With HSE06, we obtain for BaY2O4 (barium yttrium oxide) (#63) a formation energy of -3.38 eV/atom.
With r2SCAN, we obtain for ZnSbSe (#31) a formation energy of -0.19 eV/atom.
Calculations on AlNiRuTi (#216) (at the lattice parameters of HfRuNiAl) with HSE06 (remark: doubtful) yield a wavenumber of the lowest-lying optical phonon at the Brillouin zone centre (negative if imaginary) of 181.4 cm-1.
With r2SCAN, we obtain for Ni2Co2RhNb (#44) an electronic density of states near the Fermi level (within about 0.4 eV) of 0.940 states/eV per atom, a spin polarisation in the vicinity of the Fermi level of -50.51 %, a maximum phonon frequency at Γ (simulation cell) of 401.8 cm-1, a largest atomic spin magnetic moment of 1.769 Bohr magnetons and a mixing energy relative to NbRhNi4 and NbRhCo4 in the F-43m structure of 24.26 meV atom⁻¹.
With r2SCAN+rVV10, we obtain for InVSbF6 (#143) ((0001)-plane biaxial strain: +2%) a magnetic moment of 0.33 μB/atom.
Calculations on BiSc6Sb3Te2 (#5) with PBEsol (remark: doubtful: it relaxed to a cell whose proportions differ from the given one's by over 8%) yield an electronic density of states near the Fermi level (within about 0.4 eV) of 0.441 states/eV per atom, a maximum phonon frequency at Γ (simulation cell) of 223.8 cm-1 and a mixing energy relative to Sc3Sb2Te and Sc3Bi2Te in the Immm structure of -0.017 meV atom⁻¹.
With GW (G0W0@r2SCAN), we obtain for h-boron nitride (#194) a calculated energy band gap of 6.05 eV. When BN (P63/mmc) is measured, the band gap is 6.4 eV (hexagonal, approximate).
With AM05, we obtain for ordered Mg0.25Zn0.75O (#115) a calculated energy band gap of 1.25 eV. Measurements on Mg0.25Zn0.75O (alloy, wurtzite, P63mc) find a band gap of 3.8 eV (film, 300 K, optical absorption).